Cd<sub>2</sub>GeSe<sub>4</sub> [I-42m, No. 121] was studied in SCAN+rVV10, where its electron effective mass equals 0.18 m_0.
Within r2SCAN, the (001) surface plane of CuP<sub>2</sub> [P2<sub>1</sub>/c, No. 14] (13.7 Å slab) is found to have an EA of 5.26 eV.
Bi<sub>3</sub>Sb<sub>3</sub>S<sub>2</sub>Te<sub>7</sub> [P1, No. 1] was studied in PET-OMat-S+D3(BJ) (machine-learned potential) (remark: doubtful), where its ΔE<sub>f</sub> equals -0.20 eV/atom.
Within r2SCAN, Pt substituting for Li in NaLi2AsO4 [Pmn21] (25% Pt) (remark: doubtful) is found to have a total spin moment m<sub>s</sub> of the cell of 0.200 μ_B and a max. atomic spin moment m<sub>s</sub> of 0.104 μ_B.
Within PBEsol, MgSc<sub>4</sub>AgZn<sub>2</sub> [R-3m, No. 166] is found to have a calculated bandgap of 0.00 eV.
The (110) surface plane of WSi [P4/nmm, No. 129] (11.2 Å slab) was studied in rev-vdW-DF2 (remark: doubtful: it includes the strain energy of another functional's geometry), where its surface energy σ equals 2.62 J m-2.
The (10-11) surface of Fe3Ga2 [R-3m] (16.7 Å film) was studied in EV93, where its work function equals 3.86 eV.
Within r2SCAN, the (010) surface of HfMoN2 [Pnma] (4.5 Å film) is found to have a surface energy σ of 2.46 J m-2.
Within HSE06, CsCuO [I4/mmm, No. 139] is found to have a C44 of 5.19 GPa, a VRH Poisson's ratio of 0.344, a longitudinal sound speed in the polycrystalline material of 2.798 km/s, a transverse acoustic velocity v<sub>T</sub> in polycrystalline form of 1.365 km/s and an elastic Debye temperature θ<sub>D</sub> of 156.1 K.
Within evGW@r²SCAN, substitutional indium on the aluminum site in CuAlTe<sub>2</sub> [I-42d, No. 122] (1/8 substitution) is found to have a calculated largest E<sub>g</sub> near the Fermi energy of 1.673 eV and a calculated occupied-unoccupied gap of 1.673 eV. In experiments on undoped CuAlTe2 (I-42d), the band gap is 2.06 eV.
Within r2SCAN, substitutional silver on the palladium site (site 2 of 3) in La<sub>2</sub>ScPd<sub>4</sub>Sb<sub>3</sub> [P-4m2, No. 115] (doped with 6.25% silver) is found to have a density of electronic states g(E) within roughly 0.4 eV on either side of the Fermi level of 0.471 states/eV per atom.
Within r2SCAN, CuAlSeS [P-4] is found to have a unit-cell parameter a of 5.442 angstrom, a c-axis lattice parameter of 10.75 angstrom, a density of 4.205 g/cm³, an avg. NN distance r<sub>NN</sub> of 2.324 angstrom and an average bond length from Se to its 4 closest atoms of 2.401 angstrom.
Within HSE12s, substitutional scandium on the cadmium site in chalcopyrite CdSnP<sub>2</sub> (1/8 substitution) (remark: doubtful: the moment doesn't fit the electron count, so bands are partly filled on this k-mesh) is found to have a calculated largest E<sub>g</sub> near the Fermi energy of 1.336 eV, a calculated occupied-unoccupied gap of 0.000 eV, a total spin moment m<sub>s</sub> of the cell of 0.750 μ_B and a max. atomic spin moment m<sub>s</sub> of 0.256 μ_B. Measurements on undoped CdSnP2 (chalcopyrite, I-42d) find a band gap of 1.17 eV (direct, lowest interband transition A).
BaMnFeAs<sub>2</sub> [I-4m2, No. 119] was studied in r2SCAN, where its max. atomic spin moment m<sub>s</sub> equals 3.887 μ_B.
Substitutional cobalt on the nickel site in La<sub>2</sub>Ni<sub>2</sub>Ga [P4/mbm, No. 127] (1/12 substitution) was studied in r2SCAN, where its ΔE<sub>sub</sub> equals 0.84 eV.
Sc<sub>4</sub>ZrAg<sub>5</sub> [P4/mmm, No. 123] was studied in PBEsol, where its lowest optical phonon frequency at Γ (imaginary shown as negative) equals 49.42 1/cm.